Simulation summary

[r²SCAN] NiAuAgIn2 [P3m1]: calculated band gap = 0.00 eV
[LDA] MgGeS2 [P4/mmm]: formation energy = -0.96 eV/atom
[r²SCAN] Sc-In-Sn compound Sc5In4Sn [P4/mmm]: density = 5.940 g/cm³, mean distance to the nearest neighbour = 3.128 Å, lattice constant a = 3.250 Å, lattice constant c = 21.25 Å, mean distance from the Sn site to its 12 nearest neighbours = 3.170 Å
[MGGAC] rhombohedral LaAlO3 [R-3c], +1.2% shear strain between [1-100] and [11-20]: mean electron effective mass = 0.61 m_e
[PET-OMat-S (machine-learned potential)] Ti2Te [Cmcm]: formation energy = -0.39 eV/atom
[PBEsol] lanthanum nickel oxide La2NiO4 [I4/mmm], +3% strain applied along the [001] axis (remark: not the ground state): density of states within about 0.2 eV of the Fermi level = 0.311 states/eV per atom, spin polarisation near the Fermi level = -67.50 %, largest spin moment on one atom = 0.264 μB; vs experiment: unstrained La2NiO4 (P42/ncm): ordered moment = 1.7 μB (for Ni, roughly)
[r²SCAN] HfZr3Ni2Ge2Si2 [Cm], -1.5% (010) biaxial strain (remark: doubtful: the average over energy may be far from the value at the Fermi level itself, and can even change the other way): density of states within about 0.2 eV of the Fermi level = 0.508 states/eV per atom
[vdW-DF-cx] potassium osmium fluoride KOsF6 [R-3] (remark: doubtful: it includes the strain energy of another functional's geometry): formation energy = -2.32 eV/atom
[MACE-MPA-0 (machine-learned potential)] rubidium copper arsenide Rb5CuAs2 [R-3m]: shear modulus (Hill average) = 4.62 GPa, Young's modulus (Hill average) = 12.58 GPa, elastic constant C11 = 27.16 GPa, elastic constant C12 = 12.03 GPa, elastic constant C13 = 5.13 GPa, elastic constant C33 = 37.43 GPa
[PET-MAD-S 1.6 (machine-learned potential)] ordered Ta0.5Nb0.5C [P2/m], P2/m-type ordering: formation energy = -0.72 eV/atom
[HSE06+D3(BJ)] C10H12As2O8S2 [P-1] (remark: doubtful: the cell isn't fully relaxed): formation energy = -0.37 eV/atom
[MACE-MPA-0 (machine-learned potential)] Sr4As2ClBr [P-1], P2/m-type ordering: volume = 33.1 Å³/atom
[PBEsol] vanadium tin oxide V3SnO8 [P2], +2.25% biaxial strain parallel to (100), zero out-of-plane strain: net magnetic moment = 0.25 μB/atom
[mTASK] Sc2CF2 [P-3m1]: mean electron effective mass = 0.65 m_e
[HSE06] Ag2HfS2Se [C2/m], +2% strain applied along the [010] axis: calculated band gap = 2.02 eV
[LDA] La2GaO2 [I4/mmm]: density of states within about 0.2 eV of the Fermi level = 0.921 states/eV per atom
[PBEsol] cadmium titanium nitride CdTiN2 [I-42d]: mean electron effective mass = 0.66 m_e
[PBEsol] Dy2O2Se [P-3m1]: density = 8.605 g/cm³, mean distance to the nearest neighbour = 2.393 Å, lattice constant a = 3.793 Å, lattice constant c = 6.751 Å, mean distance from the Dy site to its 4 nearest neighbours = 2.258 Å; vs experiment: a = 3.832 Å (single crystal, 100 K, single-crystal X-ray diffraction)
[r²SCAN] antifluorite Mg2C: lattice constant a = 5.415 Å, density = 2.536 g/cm³, mean distance to the nearest neighbour = 2.345 Å; vs experiment: density = 2.503 g/cm³ (cubic)
[rMS-RPBEl] sodium titanium fluoride Na2TiF6 [P-31m]: volume = 14.2 Å³/atom; vs experiment: Na2TiF6 (P-3m1): volume = 13.93 Å³/atom (diffraction)
[r2SCAN+rVV10] Ga2Ge3S3Te3 [R3m]: formation energy = -0.23 eV/atom
[rev-vdW-DF2] Al6Se5S [P3m1], 2 GPa: calculated smallest direct gap = 2.010 eV
[vdW-DF-C09] cesium potassium palladium silicide CsKPdSi2 [P-6m2]: formation energy = 0.02 eV/atom
[PET-OMat-S (machine-learned potential)] zirconium platinum nickel silicide Zr3Pt2NiSi3 [P3m1]: elastic constant C44 = 71.47 GPa, Poisson's ratio (Hill average) = 0.300, longitudinal speed of sound in a polycrystal = 5.548 km/s, transverse speed of sound in a polycrystal = 2.965 km/s, elastic Debye temperature = 374.6 K